Simulation summary

Sn2HfGeN4 (Cm) was studied in r²SCAN, where its formation energy per atom equals -0.47 eV/atom.
TiGe3Si2N8 (Pm) was studied in PET-MAD-S 1.6 (machine-learned potential), where its average volume per atom equals 11.9 Å^3/atom.
Within DFT-LDA, GaAlN2 (Cm) (uniaxial [010] strain of +1%, laterally clamped) is found to have a theoretical band gap E_g of 3.04 eV.
Mo2Se3Te (P3m1) was studied in rSCAN (remark: doubtful: it includes the strain energy of another functional's geometry), where its formation energy per atom equals -0.60 eV/atom.
LuBa2Cu3O6 (P4/mmm) (-0.8% biaxial strain in the (001) plane) was studied in r²SCAN (remark: doubtful: the average over energy may be far from the value at the Fermi level itself, and can even change the other way), where its N(E) within ~0.4 eV of E_F equals 0.324 states/eV per atom.
Within GGA-PBEsol, Ta2NbP3 (P3m1) is found to have an average volume per atom of 18.7 Å^3/atom.
As measured, ZrFe6Ge6 (P6/mmm) has an ordered moment of 1.96 μB (for Fe, 2 K, powder neutron diffraction). ZrFe6Ge6 (P6/mmm) (↑↓↑↓ spin stacking of (0001) planes) was studied in GGA-PBEsol, where its N(E) within ~0.4 eV of E_F equals 0.793 states/eV per atom and its largest local magnetic moment (spin contribution) equals 1.931 μB.
η2-AlCu (biaxial ε_∥ = +1%, (001) plane) was studied in EAM (force field), where its total energy per atom referenced to zero strain equals 2.285 meV per atom and its average in-plane normal stress (+ tensile, − compressive) equals 2.701 GPa.
Within PET-OMat-S (machine-learned potential), a 2D sheet of CoCl2 is found to have a formation energy per atom of -0.76 eV/atom.
TaV3O8 (Amm2) was studied in r²SCAN, where its magnetic moment equals 0.33 μB/atom.
Within rigid-ion Morse (force field), Zr2GeSiO8 (I-4) (biaxial ε_∥ = -2%, (001) plane) is found to have a total energy per atom referenced to zero strain of 16.45 meV per atom and an average in-plane normal stress (+ tensile, − compressive) of -13.25 GPa.
Within SevenNet-0 (machine-learned potential), In4N3F3 (C2) is found to have a formation energy per atom of -0.83 eV/atom.
BaMgSe2O7 (Ama2) was studied in GGA-PBE, where its formation energy per atom equals -1.48 eV/atom.
Experiment gives unstrained GaN (zincblende, F-43m) a band gap of 3.28 eV. zinc-blende GaN (F-43m) (+1.5% uniaxial strain along [111], other dimensions held) was studied in revPBE, where its theoretical band gap E_g equals 1.22 eV.
Within GGA-PBEsol, AgCrSeTe (R3m) (biaxial ε_∥ = +3%, (0001) plane) is found to have an average volume per atom of 26.5 Å^3/atom.
Within GGA-PBEsol, TiNb3Ru4 (P4/mmm) (biaxial ε_∥ = -2.4%, (001) plane) is found to have a N(E) within ~0.2 eV of E_F of 1.121 states/eV per atom.
A 2D sheet of Ge4SeS7 (at the lattice parameters of Sn4SeS7) was studied in GGA-PBEsol, where its avg. NN distance r_NN equals 2.485 Å, its geometric thickness (center to center of the outermost atoms) equals 2.795 Å and its mean distance d_avg of the 6 nearest atoms from the Ge site equals 2.499 Å.
Within r²SCAN, TaNb4N5 (P-6m2) (biaxial ε_∥ = +1.2%, (11-20) plane) is found to have a unit cell dimension a of 2.972 Å, a lattice parameter c of 14.57 Å, a calculated density of 9.362 g/cc, an avg. NN distance r_NN of 2.237 Å, a shortest center-to-vertex distance in the Ta coordination polyhedron of 2.233 Å and a distance from Ta to its farthest first-shell neighbor of 2.250 Å.
La2ScAlO6 (P4/mmm) was studied in B3LYP, where its theoretical band gap E_g equals 4.83 eV.
Within GGA-PBE, NbV (Pm-3m) (remark: doubtful) is found to have a largest local magnetic moment (spin contribution) of 0.235 μB.
Within GGA-PBEsol, HfCo6Ge3Si3 (P-6m2) (+0.75% uniaxial deformation along [11-20]) is found to have an average volume per atom of 12.3 Å^3/atom.
ZrHfO4 (P4/mmm) was studied in GGA-PBEsol, where its theoretical min. direct gap equals 3.335 eV.
Ta2O5 (C2/m) (biaxial ε_∥ = -0.5%, (001) plane) was studied in optB88-vdW (remark: doubtful), where its harmonic mean of the directional hole effective masses equals 1.340 mₑ.
Within r²SCAN, 2H-SiC (B4-type starting model) is found to have a relative energy E_rel (reference: Pmma structure) of -901.6 meV per atom.
Within GGA-PBE, TaNbCN (C2) is found to have a formation energy per atom of -0.73 eV/atom.
TiGaSb (Fdd2) (biaxial ε_∥ = +1.6%, (010) plane) was studied in GGA-PBEsol, where its unit cell dimension a equals 5.340 Å, its lattice parameter b equals 9.140 Å, its lattice parameter c equals 9.043 Å, its calculated density equals 7.204 g/cc, its avg. NN distance r_NN equals 2.727 Å and its shortest center-to-vertex distance in the Ti coordination polyhedron equals 2.714 Å.
Ge3SiO8 (P2) (biaxial ε_∥ = -2.25%, (100) plane) was studied in mBJ, where its theoretical band gap E_g equals 4.85 eV.
Within GGA-PBEsol, SrHfO3 (R3m) is found to have an average volume per atom of 13.9 Å^3/atom.
Al5N3As2 (I-4m2) was studied in GGA-PBEsol, where its N(E) within ~0.2 eV of E_F equals 0.208 states/eV per atom.
Ba2H3NO6 (P-62m) was studied in GW (G0W0@PBE), where its theoretical band gap E_g equals 5.78 eV.
In the lab, Ni2MnGe (Fm-3m) shows a = 5.822 Å (L2_1 Heusler, cubic, 300 K, x-ray diffraction). Heusler Ni2MnGe (Fm-3m) was studied in GGA-PBE, where its unit cell dimension a equals 5.807 Å, its calculated density equals 8.309 g/cc and its avg. NN distance r_NN equals 2.514 Å.
VAl3O6 (R3) (biaxial ε_∥ = -3%, (0001) plane) was studied in GGA-PBEsol, where its largest local magnetic moment (spin contribution) equals 1.806 μB.